{"formula": "ordered Ti₀.₅Zr₀.₅O₂", "sg": "P2₁/c", "xc": "GGA-PBEsol", "mean atomic volume [Å^3/atom]": 11.5}
{"formula": "lautite (CuAsS)", "sg": "Pnma", "case": "neutral Cu interstitial, 24-atom cell, from the pure elements", "xc": "r²SCAN", "ΔEf [eV]": 1.81}
{"formula": "TaSbO5", "sg": "Pm", "case": "neutral Sb-on-Ta antisite, 28-atom cell, from the pure elements", "xc": "MACE-MPA-0 (machine-learned potential)", "remark": "doubtful", "ΔEf [eV]": 5.63}
{"formula": "(112̄0)-oriented AuCuSn₂ surface", "sg": "P6̄m2", "case": "slab thickness = 8.5 Å", "xc": "r²SCAN", "remark": "doubtful: it includes the strain energy of another functional's geometry", "surface energy per unit area [J m⁻²]": 0.79}
{"formula": "Li₂PbO₃", "sg": "C2/c", "xc": "AM05", "mean atomic volume [Å^3/atom]": 10.8}
{"formula": "LuLa", "sg": "P-6m2", "case": "(11-20) surface, 5.3 Å film", "xc": "GGA-PBEsol", "surface energy per unit area [J m⁻²]": 1.00}
{"formula": "W4Te3Se5", "case": "sheet", "xc": "GGA-PBEsol", "average nearest-neighbor distance [Å]": 2.571, "vertical distance between the top and bottom atoms [Å]": 3.781, "unit-cell edge length a [Å]": 6.706, "unit-cell parameter b [Å]": 11.59, "mean separation ⟨d⟩ between tellurium and its 3 closest neighbors [Å]": 2.710, "mean separation ⟨d⟩ between selenium and its 3 closest neighbors [Å]": 2.529}
{"formula": "4H-SiC", "case": "gallium dopant on a silicon site (GaSi) (site 2 of 2), substituted fraction x = 1/16", "xc": "MS2", "remark": "doubtful: it includes the strain energy of another functional's geometry", "substitution energy E_sub [eV]": 2.66}
{"formula": "WSiC₂", "sg": "P6₃mc", "case": "neutral vacant silicon site (VSi), 32-atom cell, μi = μi(pure element)", "xc": "GGA-PBEsol", "ΔEf [eV]": 4.17}
{"formula": "VTaC2", "sg": "R-3m", "case": "(10-10) surface, 3.5 Å film", "xc": "DFT-LDA", "surface energy per unit area [J m⁻²]": 3.24}
{"formula": "SnGe₂CSi₈", "sg": "P1", "xc": "GGA-PBEsol", "N(E) within ~0.4 eV of EF [states/eV per atom]": 0.094, "ΔE_mix vs. P1̄ SnGeSi₄ and P1̄ GeCSi₄ [meV per atom]": 97.27}
{"formula": "(112̄0)-oriented Al₂CO surface", "sg": "R3m", "case": "slab thickness = 8.1 Å", "xc": "GGA-PBEsol", "average nearest-neighbor distance [Å]": 1.873, "extent of the slab's atomic coordinates along the surface normal [Å]": 6.833, "shortest interatomic contact [Å]": 1.804}
{"formula": "(112̄0)-oriented ordered In₀.₅Ga₀.₅As surface", "sg": "P3m1", "case": "slab thickness = 6.3 Å", "xc": "GGA-PBE", "E_vac − E_VBM [eV]": 5.21}
{"formula": "VN", "sg": "P6₃/mmc", "case": "oxygen dopant on a nitrogen site (O_N), doped with 25% oxygen", "xc": "GGA-PBEsol", "N(E) within ~0.4 eV of EF [states/eV per atom]": 0.533}
{"formula": "(112̄0)-oriented CsBiF₆ surface", "sg": "R3̄", "case": "slab thickness = 8.0 Å", "xc": "GGA-PBEsol", "surface energy per unit area [J m⁻²]": 0.07}
{"formula": "Hf₅CN₄", "sg": "I4/m", "xc": "LAK", "N(E) within ~0.4 eV of EF [states/eV per atom]": 0.260}
{"formula": "NbMo₃S₈", "sg": "P6̄m2", "case": "neutral vacant molybdenum site (VMo) (site 1 of 2), 36-atom cell, μi = μi(pure element)", "xc": "MACE-MPA-0 (machine-learned potential)", "remark": "doubtful: it includes the strain energy of another functional's geometry", "ΔEf [eV]": 5.30}
{"formula": "La₂PI₂", "sg": "P3̄m1", "case": "ultrathin sheet, 3-layer stack", "xc": "PBE+D3", "N(E) within ~0.2 eV of EF [states/eV per atom]": 0.359}
{"formula": "lacunar spinel V₄GaS₈", "sg": "F4̄3m", "measured": "saturation moment per atom = 0.062 μB", "xc": "r²SCAN", "magnetization M [Bohr magnetons per atom]": 0.38}
{"formula": "LiGaS2", "sg": "P-3m1", "measured": "LiGaS2 (Pna21): optical gap = 4.02 eV (at 80 K, from a Tauc plot of absorption, on a single crystal)", "xc": "PBE+D3(BJ)", "calculated Eg [eV]": 1.52}
{"formula": "(010)-oriented Sr₃P₄ surface", "sg": "Fdd2", "case": "slab thickness = 4.3 Å", "xc": "HSE", "E_vac − E_CBM [eV]": 1.56}
{"formula": "MoGe2", "sg": "Pnma", "case": "(100) surface, 9.5 Å film", "xc": "GGA-PBEsol", "WF [eV]": 4.84}
{"formula": "(001)-oriented GeSi₂ surface", "sg": "C2/m", "case": "H-capped slab of thickness 19.2 Å", "xc": "GGA-PBE", "calculated Eg [eV]": 0.76}
{"formula": "(010)-oriented ordered Si₀.₅Ge₀.₅ surface", "sg": "Imm2", "case": "H-capped slab of thickness 19.4 Å", "measured": "Si0.5Ge0.5 (alloy, amorphous): optical gap = 1.45 eV (film, hydrogenated a-Si,Ge:H, about 50 at.% Ge, glow discharge, Tauc plot)", "xc": "SCAN", "calculated Eg [eV]": 0.55}
{"formula": "InS", "sg": "P63/mmc", "case": "sheet, 2 layers", "measured": "bulk InS (β, orthorhombic, Pnnm): band gap = 2.07 eV (indirect)", "xc": "HSE06@PBE", "calculated Eg [eV]": 2.09}
{"formula": "Na3AlGeSe", "sg": "Ima2", "case": "(010) surface, 20.6 Å film", "xc": "GGA-PBEsol", "E_vac − E_VBM [eV]": 2.63}
{"formula": "CNH6F", "sg": "R3m", "case": "sheet, 3 layers", "xc": "HSEsol", "remark": "doubtful", "E_vac − E_CBM [eV]": 6.95}
{"formula": "Ni2AlBi", "sg": "Pmn21", "case": "(100) surface, 3.9 Å film", "xc": "GGA-PBE", "N(E) within ~0.2 eV of EF [states/eV per atom]": 0.738}
{"formula": "half-Heusler LiZnAs", "sg": "F4̄3m", "xc": "r²SCAN", "mean atomic volume [Å^3/atom]": 17.2}
{"formula": "Mg₂GeSiN₄", "sg": "Pc", "xc": "PET-MAD-S 1.6 (machine-learned potential)", "mean atomic volume [Å^3/atom]": 11.2}
{"formula": "NbSe₂", "sg": "R3̄m", "case": "ultrathin sheet, thickness 1 layer", "xc": "optB88-vdW", "N(E) within ~0.2 eV of EF [states/eV per atom]": 0.720}
{"formula": "TiWSi₄", "sg": "F222", "xc": "GGA-PBEsol", "N(E) within ~0.4 eV of EF [states/eV per atom]": 0.349}